Computed values

Crystal & Symmetry & Functional & Result & measured \\
\hline
triclinic C$_{16}$H$_{12}$MnN$_{2}$O$_{4}$ & P-1, triclinic & r2SCAN+rVV10 & maximum local spin magnetic moment μ$_{spin}$ within a sphere 4.14 μB & - \\
Sr3Ru2Sn7 & Cmmm & r2SCAN & mean Sr Bader volume 19.9 Å^3; mean Ru Bader volume 24.4 Å^3; mean Sn Bader volume 30.4 Å^3 & - \\
monoclinic Ag$_{2}$Cs$_{6}$Br$_{3}$Cl & C2/m, monoclinic & r2SCAN+rVV10 shifted to the HSE06 gap & calculated onset energy in excess of the band gap E$_{g}$ 0.23 eV; optical absorption edge at 10 μm⁻¹ (direct transitions only) 2.64 eV; linear absorption coefficient (direct transitions, 589 nm) 0.00 per μm; maximum theoretical PV efficiency for a 0.5-micrometer-thick absorber (direct absorption only) 9.5 % & - \\
Y2CuAuGe2 & P3m1 & r2SCAN & V/N 19.9 A^3/atom & - \\
orthorhombic Ga$_{4}$Zn$_{4}$Y$_{3}$ & Immm, orthorhombic & r2SCAN & real relative permittivity (n² − k²) at 633 nm 7.9; absorptive part ε$_{2}$ of the complex permittivity for 633 nm light 25 & - \\
rhombohedral KBS$_{2}$ & R-3c, rhombohedral & r2SCAN with spin–orbit coupling & r²SCAN energy gap with spin-orbit interaction 3.06 eV & - \\
orthorhombic Ti & Ibam, orthorhombic & r2SCAN & mean Ti Bader volume 17.3 Å^3 & - \\
rhombohedral IrFe$_{3}$Hf$_{2}$ & R-3m, rhombohedral & r2SCAN & bare conduction-electron plasma energy E$_{p}$ 3.65 eV; lowest plasmon excitation energy 19.06 eV; negative of the ratio of the real to the imaginary part of the permittivity at 633 nm 0.05; solar absorptance of an opaque sample 41 %; visible light transmittance of a 10 nm film 18 %; hyperbolic bandwidth 0.00 eV & - \\
orthorhombic Fe$_{2}$Er$_{3}$Ge$_{3}$ & Cmcm, orthorhombic & r2SCAN & maximum atomic-sphere spin moment excluding 4f moments 2.58 μB; relative energy of the lowest-lying non-altermagnetic spin structure (lowest altermagnet taken as zero) -55 meV per magnetic atom & - \\
rhombohedral ZnPtPdY & R3m, rhombohedral & r2SCAN & ΔE$_{f}$ -0.89 eV/atom & - \\
chalcopyrite AlAgS$_{2}$ & I-42d, tetragonal & GW (G₀W₀@r2SCAN) & calculated band-gap energy 3.43 eV & band gap 3.13 eV (single crystal, room-temperature gap) \\
orthorhombic Zn$_{3}$PdRh$_{2}$ & Cmmm, orthorhombic & r2SCAN & Rh-site V$_{zz}$ -0.91 ×10²¹ V/m²; asymmetry parameter of the electric field gradient at Rh 0.04; Pd-site V$_{zz}$ 1.84 ×10²¹ V/m²; asymmetry parameter of the electric field gradient at Pd 0.73; absolute value of the nuclear quadrupole coupling constant of palladium 29.3 MHz; Pd NQR frequency ν$_{NQR}$ (highest line) 8.11 MHz & - \\